| Formula | Symmetry | System | measured | Functional | Remark | Highest zone-center phonon [cm⁻¹] |
|---|---|---|---|---|---|---|
| CrB-type YGe | - | - | - | SevenNet-0 (machine-learned potential) | without LO-TO splitting | 154 |
| silicon carbide | P3m1 | -1.5% [112̄0] uniaxial strain | unstrained SiC (3C (zinc blende), F-43m): highest zone-centre phonon 797.5 cm⁻¹ (292 K, FTIR reflectance) | r2SCAN meta-GGA | without LO-TO splitting | 950 |
| VTaN₂ | Pmm2 | - | - | GGA-PBEsol | without LO-TO splitting | 648 |
| W2SnP | P4mm | - | - | PET-OMAD-S (machine-learned potential) | without LO-TO splitting | 341 |
| PdV₅ | Cmmm | - | - | HSE06 hybrid DFT | without LO-TO splitting | 304 |
| BaGa2Te4 | P4/nbm | - | - | r2SCAN meta-GGA | without LO-TO splitting | 234 |
| AlIn₂P₂As | Cm | - | - | r2SCAN meta-GGA | without LO-TO splitting | 417 |
| PdBaTe₂O₆ | C2/c | - | - | MACE-MPA-0 (machine-learned potential) | without LO-TO splitting | 747 |
| omega-phase titanium | - | +1.5% [0001] uniaxial strain | - | GFN1-xTB (tight binding) | without LO-TO splitting | 284 |
| AlInAsSb | P222₁ | - | - | r2SCAN meta-GGA | without LO-TO splitting | 330 |
| Ta₂BaAs₂O₁₁ | R3̄m | - | - | r2SCAN meta-GGA | without LO-TO splitting | 1067 |
| B8 barium oxide | - | - | BaO (Fm-3m): highest zone-centre phonon 146 cm⁻¹ (infrared TO mode) | HSE06 hybrid DFT | without LO-TO splitting | 437 |
| BiLaLi₂Te₄ | P2/m | in the unit cell of Li₂YBiTe₄ | - | r2SCAN meta-GGA | without LO-TO splitting | 216 |
| In3AlSb3As | Cm | - | - | r2SCAN meta-GGA | without LO-TO splitting | 320 |
| SrKSb | F4̄3m | - | - | GGA-PBEsol | without LO-TO splitting | 131 |
| GaIn₃P₂Sb₂ | C2 | under biaxial strain of +3% in the (100) plane | - | GGA-PBEsol | without LO-TO splitting | 319 |
| aluminum monoselenide | R3̄m | in the unit cell of AlTe | - | PET-OMAD-S+D3(BJ) (machine-learned potential) | without LO-TO splitting | 426 |
| Al₃InPSb₃ | R3m | -3% [112̄0] uniaxial strain | - | r2SCAN meta-GGA | without LO-TO splitting | 425 |
| TeP₂O₆F₂ | P3̄ | - | - | HSE06+D3 | without LO-TO splitting | 1090 |
| Al₂In₆O | Fm3̄m | in the unit cell of Sc₆Al₂O | - | GGA-PBEsol | without LO-TO splitting | 297 |
| TaHfCSb | P6₃mc | - | - | PET-OMat-S (machine-learned potential) | without LO-TO splitting | 574 |
| Al₂Co₃Ge₂ | Immm | in the unit cell of Co₃Ga₂Ge₂ | - | PET-OMat-S (machine-learned potential) | without LO-TO splitting | 355 |
| CaBa₃S₄ | P4/mmm | - | - | PET-OMAD-S+D3(BJ) (machine-learned potential) | without LO-TO splitting | 290 |
| LaYSi₂ | Amm2 | - | - | GGA-PBEsol | without LO-TO splitting | 337 |